First-principles data

cubic InSn3 (Fm-3m), uniaxial strain ε = +1.6% along [111] by DFT (LDA) => calculated band gap 0.00 eV
rhombohedral InGaPAs (R3m), (0001)-plane biaxial strain: -1.5% by DFT (LDA) (remark: without LO-TO splitting) => highest Γ-point phonon frequency 327 1/cm
CuPt-ordered GaAlAs2 (R3m), uniaxial strain ε = -3% along [0001] by DFT-PBE (remark: without LO-TO splitting) => highest Γ-point phonon frequency 364 1/cm
tetragonal CaCdZn6S8 (P-42m) by rSCAN => effective mass of electrons 0.20 mₑ
orthorhombic SnSi (Pmma) by BLYP (remark: without LO-TO splitting) => highest Γ-point phonon frequency 362 1/cm
Mg6S4SeTe (P3m1) by PET-MAD-S 1.6 (machine-learned potential) => elastic tensor component C44 16.63 GPa, Poisson's ratio νH in the Hill approximation 0.335, longitudinal acoustic velocity (polycrystalline average) 5.359 km/s, transverse sound velocity vt of the polycrystalline aggregate 2.672 km/s, Debye temperature from elastic constants 305.6 K
tetragonal Sr2HfSnO6 (P4/mcc) by HSE06@PBE => calculated band gap 5.44 eV
VWO5 (I4mm) by DFT-PBEsol => formation enthalpy -2.15 eV per atom
hexagonal In2SeS (P-6m2), uniaxial strain ε = -1.5% along [11-20] by GLLB-SC => harmonic mean of the directional hole effective masses 0.282 mₑ
trigonal GeSi4C (P3m1) by DFT-r2SCAN => lattice parameter along the a axis 3.627 Å, c-axis length 9.065 Å, density 3.168 g/cm³, mean nearest-neighbour distance 2.174 Å
HfSeS, freestanding sheet by HSE06@PBE => ionization potential (IP) 6.12 eV
rhombohedral NiFe (R-3m) by vdW-DF2 => average volume per atom 12.3 Å^3/atom; vs measured: NiFe (P4/mmm): volume = 11.49 Å³/atom (diffraction)